Simulation summary

wurtzite GaP (P63mc), +0.5% biaxial strain in the (11-20) plane by MS-B86bl → theoretical direct gap Eg,dir 1.656 eV [experiment: GaP (P63mc): band gap 2.19 eV (nanostructure, film, 10 K, photoluminescence excitation)]
Au4CuGa (Cmmm) by HSE06 → D(E) averaged from about 0.2 eV below to about 0.2 eV above EF 0.250 states/eV per atom
InCu2BSe4 (I-4) by PBEsol → bulk modulus B 78 GPa
La4SeS3Cl4 (Pm) by evGW0@PBEsol → theoretical band gap Eg 3.2 eV
Al2Na2Se3S (P1) by r2SCAN → formation energy -1.3 eV atom⁻¹
SnY6GeC2 (Fm-3m) by HSE06 → lowest zone-centre optic mode frequency (negative when imaginary) 49.68 cm-1
In4AsPSb2 (Cm), +2.4% [010]/[100] shear strain by PET-OMat-S (machine-learned potential) → lowest zone-centre optic mode frequency (negative when imaginary) 33.87 cm-1
Sc4PSe3 (Pm-3m), biaxial ε∥ = +2%, (111) plane by r2SCAN → unit cell dimension a 5.461 Å, crystal density 4.570 g/cm³, avg. NN distance rNN 2.730 Å, shortest Se–neighbor distance in the first coordination shell 2.730 Å, longest Se–X distance (X = first-shell neighbor) 2.730 Å, out-of-plane strain normal to (111) -1.720 %
NbLaCa2O6 (C2/m) by HSE06 → theoretical band gap Eg 4.5 eV
Co4WMoTi6 (I4/mmm) by PBEsol → formation energy -0.3 eV atom⁻¹
Ni2YP2 (P-3m1), constrained to the ScNi2P2 lattice by r2SCAN → D(E) averaged from about 0.2 eV below to about 0.2 eV above EF 0.669 states/eV per atom, polarization-averaged intraband plasma energy 4.823 eV, intraband plasma frequency ωp (E ∥ ab) 4.869 eV, Drude plasma energy ħω_p along the c axis 4.728 eV, bulk resistivity × MFP, directional mean 11.27 10⁻¹⁶ Ω m², ρλ perpendicular to the c-axis 11.07 10⁻¹⁶ Ω m²
RuNi2Nb2Ti (I4/mmm) by r2SCAN+rVV10 → formation energy -0.3 eV atom⁻¹
AuCa2 (Cmce) by BLYP → D(E) averaged from about 0.2 eV below to about 0.2 eV above EF 0.833 states/eV per atom
Al2GaInP4 (P-42m), under uniaxial strain of +2.4% in the [001] direction by GFN1-xTB (tight binding) → E_strained − E_unstrained 2.471 meV atom⁻¹, uniaxial stress (+ tensile, − compressive) 1.499 GPa
zincblende copper monoxide by r2SCAN → cell volume per atom 11 A^3/atom [experiment: CuO (C2/c): volume 10.11 Å³/atom (diffraction)]
Cr6O (P-31m) by r2SCAN → lowest zone-centre optic mode frequency (negative when imaginary) 68.30 cm-1